Fr2LuAgBr6 [Fm-3m], +0.75% uniaxial strain along [110]
functional: PBEsol
min. optical phonon freq. at Γ (imag. as negative): 17.90 cm^-1
⟨ε∞⟩: 3.917
mean long-wavelength refractive index: 1.979

Mg₂SeTe [R3̄m, #166], at 1 GPa
functional: r²SCAN
remark: without LO-TO splitting
maximum zone-center phonon frequency (no LO-TO splitting): 313 cm^-1

Bi₂CaBaO₄I₂ [Amm2, #38], +3% biaxial strain in the (001) plane, other dimensions held
functional: HSE06
calculated min. direct gap: 3.961 eV

NiC2N2S2 [C2/m]
functional: r²SCAN+rVV10
largest single-site spin moment (m_max): 1.490 Bohr magnetons
expt.: ordered moment 1.75 μB (for Ni, at 1.5 K, by neutron diffraction, on a powder)

Al₂Ga₂BAs₅ [R3m, #160], +1% biaxial strain in the (10-10) plane
functional: PBEsol
remark: without LO-TO splitting
maximum zone-center phonon frequency (no LO-TO splitting): 613 cm^-1

Cu₂SiS₂Se [Imm2, #44]
functional: rev-vdW-DF2
remark: doubtful
hole eff. mass (directional harmonic avg.): 1.083 m_0

Li2CdZnSb2 [R3m]
functional: PET-MAD-S 1.6 (machine-learned potential)
volume per atom: 23.0 Å3/atom

alpha-zinc diphosphide, +1.5% shear strain between [001] and [100]
functional: r²SCAN+D3(BJ)
⟨ε∞⟩: 9.014
mean long-wavelength refractive index: 3.002
expt.: unstrained ZnP2 (P41212): refractive index 3.115 (single crystal, at 632.8 nm, along c, 293 K)

Sr4Zn3HgAs4 [P1]
functional: LDA
remark: doubtful: it includes the strain energy of another functional's geometry
E_f: -0.78 eV per atom

ZnCd₅S₅Se [P3m1, #156]
functional: PBEsol
E_f: -0.65 eV per atom

Zn₆SeO₅ [P31m, #157]
functional: r²SCAN
theoretical density: 5.778 g/cc
mean nearest-neighbour distance: 2.008 Å
unit cell dimension a: 5.815 Å
length of lattice vector c: 5.411 Å
mean separation ⟨d⟩ between oxygen and its 4 closest neighbors: 1.993 Å
mean separation ⟨d⟩ between selenium and its 4 closest neighbors: 2.407 Å

cubic antiperovskite Ca₃SiO
functional: r²SCAN
maximum zone-centre phonon frequency ω_max of the modelled cell: 400.0 cm^-1

Cr₇Mo [I4/mmm, #139]
functional: SCAN+rVV10
density of states N(E) averaged over approximately EF ± 0.2 eV: 0.602 states/eV per atom

AlGa₅Sb₆ [R3, #146]
functional: MACE-MPA-0 (machine-learned potential)
min. optical phonon freq. at Γ (imag. as negative): 48.64 cm^-1

Cd3PbS3Te [P3m1]
functional: HSE06
calculated min. direct gap: 1.265 eV

8H-silicon carbide, +1.5% uniaxial strain along [1-100]
functional: HSE06+BSE
589 nm refractive index with excitonic contributions included: 2.733
expt.: unstrained SiC (trigonal): refractive index 2.654 (293 K)